Simulation summary

Formula & Symmetry & Case & Theory & Result & experiment \\
\hline
MgMoF$_{6}$ & R$\bar{3}$ & - & PBEsol & unit-cell edge length a 5.551 Å; lattice parameter c 13.62 Å & - \\
α-tellurium(IV) oxide & P4$_{1}$2$_{1}$2 & H atom occupying an O lattice site (H$_{O}$), 1/16 substitution & r2SCAN & unit-cell edge length a 4.854 Å; lattice parameter c 7.736 Å; mean dopant-site bond length (CN = 2) 2.048 Å; relative change in volume per atom 0.691 % & - \\
ScNi$_{2}$Ga & Fm$\bar{3}$m & - & r2SCAN & unit-cell edge length a 5.987 Å; volumetric mass density 7.181 g/cc; mean nearest-neighbor separation 2.593 Å; minimum atomic pair distance r$_{min}$ 2.593 Å & a = 6.025 Å \\
Co2HfSi2 & I4/mmm & Mg substituting for Co, 1 in 10 & r2SCAN & unit-cell edge length a 3.728 Å; lattice parameter c 9.665 Å; mean dopant-site bond length (CN = 4) 2.388 Å; relative change in volume per atom 2.780 % & - \\